Calculated properties

## monoclinic MgNaO2Rb (C2/c), +3% equibiaxial strain in (001)
B3LYP results
cell volume per atom: 16.9 Å3/atom

## monoclinic AlY3Zn2 (C2/m)
GGA-PBEsol results
cell volume per atom: 22.2 Å3/atom

## hexagonal CdNaP (P63/mmc)
vdW-DF results
cell volume per atom: 24.5 Å3/atom

## cubic Co4IrMn (F-43m)
r²SCAN results
cell volume per atom: 12.0 Å3/atom

## Mg4ZnCd3Hg4 (P-43m)
GGA-PBEsol results
cell volume per atom: 23.1 Å3/atom

## orthorhombic AuIn2LaSi (Imm2)
GGA-PBEsol results
cell volume per atom: 22.6 Å3/atom

## wurtzite GaN (P63mc)
GFN1-xTB (tight binding) results
cell volume per atom: 13.0 Å3/atom
experiment: volume 11.52 Å³/atom (diffraction)

## orthorhombic ordered In0.75Ga0.25P (Amm2)
PET-MAD-S 1.6+D3(BJ) (machine-learned potential) results
cell volume per atom: 24.0 Å3/atom

## tetragonal Au2Ga2La (I4/mmm)
DFT-LDA results
cell volume per atom: 20.0 Å3/atom

## rhombohedral HgMg2Se5Zn2 (R3m), +3% axial strain in the [11-20] direction
GGA-PBEsol results
cell volume per atom: 25.3 Å3/atom

## orthorhombic Co2HfTiW2 (Imm2)
GGA-PBEsol results
cell volume per atom: 14.9 Å3/atom

## hexagonal TeZn (P6422), +0.75% axial strain in the [0001] direction
PET-MAD-S 1.6 (machine-learned potential) results
cell volume per atom: 26.0 Å3/atom
experiment: unstrained TeZn (F-43m): volume 28.08 Å³/atom (diffraction)

## orthorhombic Si3Ti2V (Amm2), +1.6% equibiaxial strain in (100)
GGA-PBEsol results
cell volume per atom: 13.8 Å3/atom

## A15 Mo3Sn (Pm-3n), -0.8% equibiaxial strain in (110)
HSE results
cell volume per atom: 16.1 Å3/atom

## tetragonal ordered In0.5Al0.5P (P-4m2), +0.5% equibiaxial strain in (110)
DFT-LDA results
cell volume per atom: 22.3 Å3/atom

## 2H-S2V
r²SCAN+D3(BJ) results
cell volume per atom: 17.5 Å3/atom

## chalcopyrite In0.5Ga0.5P
r²SCAN+D3(BJ) results
cell volume per atom: 22.5 Å3/atom

## monoclinic Pt5Sn (C2/m)
GGA-PBEsol results
cell volume per atom: 15.7 Å3/atom

## orthorhombic Mo2Nb (Cmcm), 2 GPa
GGA-PBEsol results
cell volume per atom: 15.9 Å3/atom

## monoclinic BiInS6Sb2 (Cm), 2 GPa
HSE06+D3(BJ) results
cell volume per atom: 22.3 Å3/atom

## RbCu3O2 (P-3m1)
MACE-MPA-0 (machine-learned potential) results
cell volume per atom: 20.2 Å3/atom

## tetragonal BiGa2Sb (P-4m2)
HSE results
cell volume per atom: 30.4 Å3/atom

## tetragonal CdPb6Se7 (I4/mmm)
MACE-MPA-0 (machine-learned potential) results
cell volume per atom: 29.4 Å3/atom

## rhombohedral ordered Cd0.75Zn0.25Se (R3m)
GGA-PBEsol results
cell volume per atom: 26.6 Å3/atom